Ga₃Al₃N₂P₄ (Cm, monoclinic) ((010) plane strained biaxially by +1.6%) was studied in DFT (LDA), where its lattice parameter a equals 13.55 Å, its unit-cell parameter b equals 3.566 Å, its unit-cell edge length c equals 8.755 Å, its mass density equals 3.614 g/cm³, its ⟨dNN⟩ equals 2.110 Å and its minimum first-shell distance around P equals 2.260 Å.

Within PBE+D3(BJ), Ga₈Se₇S (P3m1, trigonal) (at a pressure of 0.5 GPa) is found to have a hole eff. mass (directional harmonic avg.) of 0.212 m₀.

Within MACE-MPA-0 (machine-learned potential), MoPdGe (P4/nmm) (remark: without LO-TO splitting) is found to have a highest phonon wavenumber at q = 0 (without LO–TO splitting) of 173 cm-1.

body-centered cubic Ag was studied in DFT-PBEsol, where its mean atomic volume equals 16.7 Å^3/atom. In experiments on Ag (Fm-3m), the volume is 16.87 Å³/atom (diffraction).

Within PET-OMat-S (machine-learned potential), LiCu₂P₂ (I4/mmm, tetragonal) (under uniaxial strain of -1.2% in the [001] direction) is found to have a mean atomic volume of 14.3 Å^3/atom. In the lab, unstrained LiCu2P2 (I4/mmm) shows a volume of 14.43 Å³/atom (diffraction).

ZrVSe4 (Pc) (-2.4% biaxial strain in the (001) plane) was studied in DFT-PBEsol, where its electronic density of states near the Fermi level (within about 0.4 eV) equals 0.365 states/eV per atom, its near-EF spin polarization equals 66.66 %, its largest atomic spin magnetic moment equals 1.110 μ_B, its E_strained − E_unstrained equals 9.541 meV per atom and its average in-plane stress (tensile positive) equals -3.015 GPa.

zinc-blende SiGe ((110) plane strained biaxially by -0.8%) was studied in Tersoff (force field), where its lowest Γ-point phonon frequency excluding acoustic modes (imaginary reported as negative) equals 449.2 cm-1.

alpha-MoB₂ (P6/mmm, hexagonal) was studied in BLYP, where its electronic density of states near the Fermi level (within about 0.2 eV) equals 0.549 states/eV per atom and its mean carrier speed at the Fermi energy equals 5.870 10⁵ m/s.

MgZnF₄ (I4₁/amd, tetragonal) was studied in rev-vdW-DF2 (remark: doubtful), where its hole eff. mass (directional harmonic avg.) equals 2.442 m₀.

Within MACE-MPA-0+D3(BJ) (machine-learned potential), ZnSn3O4 (I4mm) (remark: without LO-TO splitting) is found to have a highest phonon wavenumber at q = 0 (without LO–TO splitting) of 539 cm-1.

Within DFT-PBE, Sc₂BiFeO₆ (Cm, monoclinic) (remark: doubtful) is found to have a hole eff. mass (directional harmonic avg.) of 1.631 m₀.

Y₂Sc₄AlN₇ (R3m, rhombohedral) was studied in PET-OMat-S (machine-learned potential), where its bulk modulus B0 equals 183 GPa.

Within PBE+rVV10L, a freestanding sheet of BiTeI (biaxial in-plane strain ε = +2%) (remark: without LO-TO splitting) is found to have a highest phonon wavenumber at q = 0 (without LO–TO splitting) of 144 cm-1.

Within HSEsol, Pb₃HfTi₂O₉ (P4/mmm, tetragonal) is found to have a calculated Eg of 2.84 eV.

Within DFT-PBEsol, Ti2HfCN2 (Imm2) is found to have a distance from Hf to its farthest first-shell neighbor of 2.221 Å.

HgZn₂S₂Se (Imm2, orthorhombic) was studied in PW91, where its ΔEf equals -0.58 eV atom⁻¹.

Within DFT-PBE, InAl₃P₂As₂ (Pm, monoclinic) is found to have a mean atomic volume of 23.5 Å^3/atom.

Within DFT (r2SCAN), Ge₃Si₃N₈ (Cc, monoclinic) is found to have an electron effective mass of 0.38 m₀.

CaMg₂N₂ (P3̄m1, trigonal) was studied in DFT-PBE, where its elastic constant C33 equals 168.3 GPa, its elastic constant C44 equals 85.62 GPa, its Hill-averaged Poisson ratio equals 0.209, its polycrystalline P-wave velocity equals 8.291 km s⁻¹, its S-wave velocity of the polycrystalline material equals 5.027 km s⁻¹ and its θD from the mean sound velocity equals 696.4 K.

Within DFT (LDA), Rb₃NbO₈ (I4̄2m, tetragonal) is found to have an electron effective mass of 1.96 m₀.

Cd₆S₃Se₂Te (Cm, monoclinic) (under uniaxial strain of +0.5% in the [100] direction) was studied in DFT (LDA) (remark: doubtful: the gap is so narrow that the bands may be inverted), where its hole eff. mass (directional harmonic avg.) equals 0.145 m₀.

Within SevenNet-l3i5 (machine-learned potential), ZrWAl6 (C2/m) is found to have a lowest Γ-point phonon frequency excluding acoustic modes (imaginary reported as negative) of 95.85 cm-1.

Within PET-OMat-S (machine-learned potential), wurtzite BP (P6₃mc, hexagonal) ((0001) plane strained biaxially by -0.5%) is found to have an E_strained − E_unstrained of 0.811 meV per atom and an average in-plane stress (tensile positive) of -2.223 GPa.

Within DFT-PBE, Pb₂HfTiO₆ (R3m, rhombohedral) (remark: doubtful: the cell is unstable against strain in DFT) is found to have an elastic constant C11 of 226.9 GPa, an elastic constant C12 of 101.5 GPa, an elastic constant C13 of 63.94 GPa, an elastic constant C33 of 189.4 GPa and an elastic constant C44 of -1.76 GPa.

Within r²SCAN+rVV10, BN (Fmm2, orthorhombic) is found to have a mass density of 2.328 g/cm³, a ⟨dNN⟩ of 1.444 Å, a lattice parameter a of 2.504 Å, a unit-cell parameter b of 6.532 Å, a unit-cell edge length c of 4.329 Å and a minimum B–neighbor distance d_min of 1.444 Å. Experimentally, BN (cubic, F-43m) has a density of 3.5 g/cm³ (approximate).

ZrMoCSi (R3m, rhombohedral) was studied in DFT (LDA), where its electronic density of states near the Fermi level (within about 0.2 eV) equals 0.369 states/eV per atom and its mean carrier speed at the Fermi energy equals 2.898 10⁵ m/s.

Sn₂Si₃Ge₅ (R3m, rhombohedral) was studied in GFN1-xTB (tight binding), where its mean atomic volume equals 24.9 Å^3/atom.

Within DFT-PBE, AgCuAl₂ (P3̄m1, trigonal) is found to have a mean atomic volume of 17.4 Å^3/atom.

Within RPBE, B2 NiMn (Pm-3m) is found to have a mean atomic volume of 12.8 Å^3/atom. When NiMn (Pm-3m) is measured, the volume is 13.23 Å³/atom (diffraction).

Within PET-OMat-S (machine-learned potential), cubic CrN (remark: not the ground state) is found to have a polycrystalline P-wave velocity of 7.820 km s⁻¹, a S-wave velocity of the polycrystalline material of 4.672 km s⁻¹ and a θD from the mean sound velocity of 745.8 K.

GaAl2B2N5 (R3m) was studied in SevenNet-l3i5 (machine-learned potential), where its lowest Γ-point phonon frequency excluding acoustic modes (imaginary reported as negative) equals 109.3 cm-1.

rh-In₂O₃ was studied in DFT (LDA) (remark: doubtful: it includes the strain energy of another functional's geometry), where its ΔEf equals -1.86 eV atom⁻¹. In experiments on it, the formation enthalpy is -925.92 kJ/mol (α, 298 K).